The (100) surface of BaZnBiSb (I4/mmm) (9.1 Å film) was studied in r2SCAN, where its E_vac − E_F equals 3.64 eV.
Within PBEsol, platinum substituting for ruthenium (PtRu) in tetragonal Ge2MgRu2 (No. 127) (1 in every 12 substituted) is found to have a DOS near E_F (about ±0.4 eV) of 0.369 states/eV per atom.
monoclinic I2SSr2 (No. 12) was studied in AFQMC, where its E_coh per atom equals 3.975 eV/atom.
SnPb2P2Se6 (P3) was studied in PBEsol, where its VRH shear modulus G equals 10.34 GPa, its VRH-averaged elastic modulus E equals 28.42 GPa, its maximum phonon frequency at Γ (simulation cell) equals 365.6 cm-1, its energy of mixing ΔE_mix (reference states: Sn3P2Se6 and Pb3P2Se6, both in space group P-3) equals 3.466 meV/atom, its ν (Hill average) equals 0.374 and its longitudinal sound velocity v_l (polycrystalline) equals 2.957 km s⁻¹.
A neutral helium interstitial (He(i)) in tetragonal Al5Ti4 (No. 139) (27-atom host supercell, Al-rich regime) was studied in PET-OMAD-S (machine-learned potential), where its energy of formation equals 2.38 eV.
hexagonal dipotassium disulfide (KS) (No. 189) was studied in r2SCAN, where its E_f equals -1.12 eV/atom. In the lab, it shows a formation enthalpy of -432 kJ/mol for K2S2 (powder, 298.15 K, National Bureau of Standards selected value from evaluated thermochemical measurements).
Al substituting for Mn in RbK2Mn2F7 (I4/mmm) (1 in 4) was studied in r2SCAN+rVV10 (remark: not the ground state; doubtful: the moment doesn't fit the electron count, so bands are partly filled on this k-mesh), where its computed largest energy gap near the Fermi level equals 1.972 eV and its computed HOMO-LUMO gap equals 0.000 eV.
A neutral antimony-site vacancy (VSb) in filled skutterudite Co4Sb12Sn (34 atoms per supercell, pure elements as reference) was studied in r2SCAN+rVV10 (remark: doubtful), where its energy of formation equals -1.04 eV.